DFT results

A two-dimensional crystal of InAlSe₃ (indium aluminum selenide) [R3m] (1 layer) was studied in HSEsol (remark: doubtful), where its electron affinity equals 5.18 eV.
A (101) slab of Ti₃RhPt₂ intermetallic [P4/mmm] (10.9 Å film) was studied in WC, where its theoretical E_gap equals 0.00 eV.
Within r²SCAN, orthorhombic PtSi [Pnma] is found to have a D(E) averaged from about 0.4 eV below to about 0.4 eV above EF of 0.226 states/eV per atom.
Sr substituting for La in LaNi2Al3 [P6/mmm] (1 in 9) was studied in HISS, where its D(E) averaged from about 0.4 eV below to about 0.4 eV above EF equals 0.465 states/eV per atom.
Cs₅AuAs₂ (cesium gold arsenide) [R3̄m] was studied in HSE, where its V/N equals 40.8 Å3/atom.
A neutral vacancy on the Zn sublattice in K₂ZnTe₂ (potassium zinc telluride) [C2/c] (30-atom cell, from the pure elements) was studied in PET-OMat-S+D3(BJ) (machine-learned potential), where its formation energy equals 2.20 eV.
Within GGA-PBEsol, a neutral vacancy on the Mn sublattice in rhodochrosite (manganese(II) carbonate) (40-atom cell) is found to have a total spin magnetic moment of the cell of 3 μB and a highest spin moment of any atom of 4.107 μB.
Within GGA-PBEsol, a neutral Ga interstitial in Ag₁₄GaGe (silver gallium germanide) [Amm2] (32-atom cell, from the pure elements) is found to have a formation energy of 1.84 eV.
Within GAM, MgGa₂ intermetallic [I4/mmm] is found to have a bulk modulus K of 50 GPa.
A neutral Ir-on-Si antisite defect in IrPdSi (iridium palladium silicide) [F4̄3m] (48-atom cell) was studied in r²SCAN, where its average displacement of first-nearest-neighbor atoms away from the defect site equals 0.082 angstrom and its max. displacement of host atoms equals 0.107 angstrom.
Cs₄TlCl₅ (cesium thallium chloride) [I4] was studied in r²SCAN, where its V/N equals 41.1 Å3/atom.
Within RS-DDH+SOC, IrIBr₂ [C2] is found to have a theoretical E_gap of 2.54 eV.
A neutral Y interstitial in SrY₂F₈ (strontium yttrium fluoride) [P4/mmm] (33-atom cell, from the pure elements) was studied in SCAN+rVV10 (remark: doubtful: it includes the strain energy of another functional's geometry), where its formation energy equals 2.29 eV.
Within HSEsol, a Sr substitutional on Ba in NaBaNb₂O₆ (sodium barium niobium oxide) [P4/mmm] (25% Sr) is found to have a D(E) averaged from about 0.4 eV below to about 0.4 eV above EF of 0.151 states/eV per atom.
Within DFT-LDA, a (010) slab of RuRhPtAl₃ intermetallic [Amm2] (6.2 Å film) is found to have a D(E) averaged from about 0.2 eV below to about 0.2 eV above EF of 0.500 states/eV per atom.
Within BEEF-vdW, Sn substituting for Sc (site 3 of 4) in Sc5In3N8 [P2/m] (1 in 10) is found to have a theoretical largest spacing between adjacent energy levels near the Fermi level of 1.212 eV and a theoretical E_LUMO − E_HOMO of 0.000 eV.
Mg₄Y₃Cu₂ intermetallic [C2/m] was studied in GGA-PBEsol (remark: doubtful), where its D(E) averaged from about 0.2 eV below to about 0.2 eV above EF equals 0.659 states/eV per atom.
An Al substitutional on As in Y₂ScAs₂ (yttrium scandium arsenide) [P4/mbm] (1 in 12) was studied in HSE, where its D(E) averaged from about 0.4 eV below to about 0.4 eV above EF equals 0.516 states/eV per atom.
Within GGA-PBEsol, the (100) surface of Zr3Nb2N5 [C2/m] (18.4 Å film) is found to have a workfunction of 4.46 eV.
Within GFN1-xTB (tight binding), a neutral vacancy on the Si sublattice (next to 1 C) in Si₆CGe₅ [C222] (24-atom cell) is found to have a theoretical E_LUMO − E_HOMO of 0.000 eV.
Within GGA-PBEsol, a (100) slab of SrPt₂Zn₄ intermetallic [P4₂/mnm] (11.5 Å film) is found to have a D(E) averaged from about 0.2 eV below to about 0.2 eV above EF of 0.332 states/eV per atom.
ZrPdIn₅ intermetallic [P4/mmm] was studied in HSE, where its E_f equals -0.36 eV per atom.
paramontroseite vanadium dioxide was studied in r²SCAN, where its lattice constant a equals 9.284 angstrom, its cell parameter along the b axis equals 2.835 angstrom, its lattice parameter c equals 4.808 angstrom, its density ρ equals 4.353 g/cc, its average nearest-neighbor distance ⟨dNN⟩ equals 1.845 angstrom and its shortest nearest-neighbor distance equals 1.835 angstrom. Experimentally, it has a = 9.39, b = 2.93, c = 4.89 Å (diffraction, on the paper's own axes) and a density of 4 g/cm³ (paramontroseite, orthorhombic).
Within GGA-PBEsol, the (11-20) surface of LaYAsSb [R3m] (4.3 Å film) is found to have an electron affinity of 3.33 eV.